Re2S3Se in #156 (constrained to the W2S3Se lattice) was studied in PBE+D3(BJ), where its total magnetic moment per atom equals 0.06 μ_B/atom.
Within PBE, TiV2NbO8 in Cmm2 (-3% uniaxial strain along [001]) is found to have a total magnetic moment per atom of 0.25 μ_B/atom.
When Fe0.5Ni0.5 (alloy, Fm-3m) is measured, the saturation moment per atom is 1.56 μB (single crystal, 300 K, disordered, volume magnetization). NiFe in P4mm (started as P4mm) was studied in PBEsol, where its total magnetic moment per atom equals 1.59 μ_B/atom.
monoclinic Sr<sub>11</sub>Co<sub>2</sub>Si<sub>10</sub> in C2/m, monoclinic was studied in PBE, where its total magnetic moment per atom equals 0.00 μ_B/atom.
Within PBEsol, CoAg2Al3 in P3m1 (spins alternating (0001) planes) is found to have a total magnetic moment per atom of 0.00 μ_B/atom.
Within PBE, 1T-vanadium ditelluride (on the lattice of PtTe2) is found to have a total magnetic moment per atom of 0.55 μ_B/atom.
When unstrained Fe0.5Pd0.5 (alloy, Fm-3m) is measured, the saturation moment per atom is 1.586 μB. Within r2SCAN, PdFe in Pm-3m (on the lattice of CoFe) is found to have a total magnetic moment per atom of 1.71 μ_B/atom.
Within PW91, tetragonal La<sub>3</sub>FeAl<sub>2</sub>O<sub>9</sub> in P4/mmm, tetragonal (remark: doubtful) is found to have a total magnetic moment per atom of 0.16 μ_B/atom.
Within r2SCAN, Na2YV5O15 in Cmmm is found to have a total magnetic moment per atom of 0.00 μ_B/atom.
Within PW91, perovskite SrVO<sub>3</sub> (spins ferromagnetic) (remark: doubtful) is found to have a total magnetic moment per atom of 0.07 μ_B/atom.
Within r2SCAN+rVV10, triclinic nickel(II) hexafluoroantimonate in P-1, triclinic is found to have a total magnetic moment per atom of 0.13 μ_B/atom.
Within PBEsol, monoclinic Fe<sub>3</sub>CoPt<sub>3</sub>Ni in P2/m, monoclinic is found to have a total magnetic moment per atom of 1.49 μ_B/atom.
cubic Ni<sub>4</sub>TiGeO<sub>8</sub> in F-43m, cubic was studied in PBEsol (remark: not the ground state), where its total magnetic moment per atom equals 0.57 μ_B/atom.
NiAgIn in P63/mmc (on the lattice of NiCuIn) was studied in PBE, where its total magnetic moment per atom equals 0.00 μ_B/atom.
Experiment gives unstrained NiTiO3 (R-3) a saturation moment per atom of 0.446 μB (in a saturating field, 1.5 K, pulsed-field magnetisation). Within r2SCAN, NiTiO3 in R3c (+2% biaxial strain in the (0001) plane) is found to have a total magnetic moment per atom of 0.00 μ_B/atom.
orthorhombic VMnB in Fmmm, orthorhombic (on the lattice of NbMnB) was studied in r2SCAN, where its total magnetic moment per atom equals 0.67 μ_B/atom.